We ran LAK on Cd3 Li1 Mg2 O8 in R3m and found that its density of states within about 0.4 eV of the Fermi energy is 0.795 states/eV per atom. We ran SevenNet-0 (machine-learned potential) on Ag1 F3 Rb1 in Pm-3m (input structure in space group I4/mcm) and found that its E_form is -1.84 eV/atom. When Ga1 Sb1 Se2 Te1 in Cm (+2.4% [001] uniaxial strain) is calculated with PBE+D3(BJ), the longest Ga bond length in the first coordination shell is 2.829 Å and the mean transverse strain ε_trans is -0.900 %. When Co1 Fe1 Ni2 in P4mm is calculated with DFT (r2SCAN), the total magnetic moment per atom is 1.52 μB per atom. When In2Ga3N5 in R3m is calculated with SevenNet-l3i5+D3(BJ) (machine-learned potential), the bulk modulus K is 154 GPa. When a freestanding sheet of Al1 B3 N2 P2 (biaxial in-plane strain ε = +3%) is calculated with DFT-PBEsol (remark: doubtful), the valence band maximum below the vacuum level is 5.69 eV. We ran DFT (LDA) on ordered Pt3Li3ZnSn0.5Ge0.5 in Fmm2 and found that its E_form is -0.49 eV/atom. We ran DFT-PBEsol on ordered Sn0.5Ge1.5SiN4 in Pm (+1.6% biaxial strain parallel to (001), zero out-of-plane strain) (remark: doubtful) and found that its total energy per atom referenced to zero strain is 6.765 meV per atom. When GaAl4As4Bi in R3m is calculated with DFT-PBEsol, the D_calc is 4.671 g/cm^3, the average distance from each atom to its closest neighbor is 2.478 Å, the unit cell dimension a is 4.095 Å, the unit-cell edge length c is 50.42 Å and the average of the 4 shortest interatomic distances from the Bi site is 2.653 Å. We ran DFT-PBEsol on MgAl2NbO6 in R32 and found that its V/N is 9.4 A^3/atom. We ran DFT-PBEsol on D019 Ti3In in P63/mmc (remark: doubtful) and found that its density of states within about 0.2 eV of the Fermi energy is 0.851 states/eV per atom. We ran PBE0@PBE on Al3 B1 Ga2 N6 in P3m1 and found that its calculated bandgap energy is 4.81 eV. We ran DFT (LDA) on wurtzite GaP in P63mc (+1.6% uniaxial strain along [11-20]) and found that its directionally averaged hole effective mass (harmonic mean) is 0.242 m0, its total energy per atom referenced to zero strain is 2.285 meV per atom and its applied uniaxial stress (σ > 0 for tension) is 2.303 GPa. In experiments on unstrained GaP (zincblende, F-43m), the hole mass is 0.5 m_e (300 K). We ran hybrid DFT (HSE06) on Ba3 O5 Ti1 in I4/mcm (at p = 4 GPa) and found that its calculated bandgap energy is 4.02 eV. When potassium orthotungstate in Fd-3m is calculated with DFT-PBE, the V/N is 18.3 A^3/atom. Experiment gives K2WO4 (C2/m) a volume of 18.36 Å³/atom (diffraction). We ran PBE+U on Ca1 Ni3 O12 Pt4 in Im-3 and found that its E_form is -1.21 eV/atom. We ran DFT-PBEsol on Co3NiCu4 in C2 and found that its V/N is 10.8 A^3/atom. When MnFePtNi in Pmmm is calculated with DFT-PBE, the V/N is 13.1 A^3/atom. We ran LAK on TiWRu2 in P4/mmm and found that its density of states within about 0.2 eV of the Fermi energy is 0.599 states/eV per atom and its average electron speed at the Fermi level is 5.036 10⁵ m/s. We ran DFT-PBE on Cr8 Ge2 Pd1 Sb4 in I-42m and found that its total magnetic moment per atom is 0.80 μB per atom. We ran DFT (r2SCAN) on Al2InGa3N3Sb3 in P31m and found that its D_calc is 5.449 g/cm^3, its average distance from each atom to its closest neighbor is 2.181 Å, its unit cell dimension a is 6.379 Å, its unit-cell edge length c is 6.792 Å and its average of the 4 shortest interatomic distances from the Sb site is 2.736 Å. When ordered In0.25Ga0.75Te0.5Se0.5 in P3m1 (-1% [0001] uniaxial strain) is calculated with r2SCAN+D3(BJ)-ATM, the V/N is 28.6 A^3/atom. When HgZnTe2 in R3m (on the lattice of CdZnTe2) is calculated with DFT (LDA) (remark: doubtful), the elastic stiffness c44 is 16.59 GPa, the ν (Hill average) is 0.342, the isotropic aggregate VP is 3.230 km s⁻¹, the transverse acoustic velocity vT in polycrystalline form is 1.583 km s⁻¹ and the θD^el is 170.2 K. We ran DFT-PBE on In2 N5 Sc2 Y1 in Cm (under biaxial strain of -1% in the (001) plane) and found that its V/N is 12.6 A^3/atom. When O2 Sn1 Zn1 in I4mm is calculated with PBE+D3(BJ) (remark: without LO-TO splitting), the ω_max(Γ) is 523 cm-1. We ran DFT (r2SCAN) on a freestanding sheet of plumbous oxide and found that its valence band maximum below the vacuum level is 4.86 eV. We ran DFT-PBE on C1 Hf2 N1 in P4/mmm (under biaxial strain of +2% in the (100) plane) and found that its V/N is 12.5 A^3/atom. When Ru2FeBi in Fm-3m (on the lattice of Ru2FeSn) is calculated with DFT-PBE (remark: doubtful), the average distance from each atom to its closest neighbor is 2.696 Å and the average of the 8 shortest interatomic distances from the Bi site is 2.696 Å. When SnGeSi6O16 in C2 (-1% biaxial strain in the (010) plane) is calculated with PET-OMat-S (machine-learned potential), the total energy per atom referenced to zero strain is 0.404 meV per atom and the average in-plane stress (tensile positive) is -0.412 GPa. We ran DFT-PBEsol on titanium(II) fluoride in Fm-3m and found that its V/N is 11.0 A^3/atom. Experimentally, it has a volume of 11.42 Å³/atom (diffraction). We ran revPBE on Au4 In2 Ni1 Sn1 in Pmm2 (remark: doubtful: the k-mesh, or the interpolation on it, may be too coarse) and found that its density of states within about 0.2 eV of the Fermi energy is 0.446 states/eV per atom. When Sc2 Se1 Te2 in R3m is calculated with PBE+D3(BJ), the directionally averaged hole effective mass (harmonic mean) is 0.251 m0, the Hill-averaged shear modulus GH is 21.55 GPa, the modulus of elasticity (Hill average) is 53.79 GPa, the elastic stiffness c11 is 83.98 GPa and the elastic stiffness c12 is 21.44 GPa.